formula & space group & case & theory & remark & calculated minimum direct band gap [eV] & measured \\
\hline
cubic ZrBaO$_3$ & - & at the lattice parameters of PbZrO$_3$ & GW (G0W0 from PBE) & - & 4.933 & unstrained ZrBaO3 (cubic perovskite, Pm-3m): smallest direct gap 4.89 eV (UV-visible transmittance) \\
OsTeSe & Pmn2$_1$ & at the lattice parameters of FeTeSe & GW (G0W0 from PBE) & - & 1.220 & - \\
TiO$_2$ & Fm$\bar{3}$m & at the lattice parameters of ZrO$_2$ & DFT (PBEsol) & - & 1.396 & unstrained TiO2 (anatase, I41/amd): smallest direct gap 3.98 eV (experiment quoted from earlier work) \\
In3GaN4 & Cm & -1.2% biaxial strain in the (001) plane & DFT (r2SCAN) & - & 0.223 & - \\
half-Heusler BiNiLu & F$\bar{4}$3m & - & DFT (PBEsol) & doubtful: the gap is so narrow that the bands may be crossed or inverted & 0.375 & - \\
zinc-blende AlP & F-43m & - & DFT (PBEsol) & - & 3.122 & smallest direct gap 3.63 eV (zincblende, 4 K, optical) \\
Ba2BiTaS6 & Fm-3m & - & RPBE & - & 1.172 & - \\
Ga$_2$Sc$_2$YN$_5$ & R3m & at the lattice parameters of YSc$_2$In$_2$N$_5$ & HSEsol & - & 2.665 & - \\
ZnHgCdS$_3$ & P3m1 & [1$\bar{1}$00]–[11$\bar{2}$0] shear strain: +6.75% & HSE06@PBE & - & 1.385 & - \\
TeI$_2$ & P4$_2$/mnm & at a pressure of 0.5 GPa & HSE06@PBE & - & 1.307 & - \\
SrCaZr2O6 & P4/mmm & - & DFT (PBEsol) & - & 3.563 & - \\
AlB$_5$N$_6$ & P$\bar{6}$2m & (0001)-plane biaxial strain: +4.5% & DFT-LDA & - & 2.913 & - \\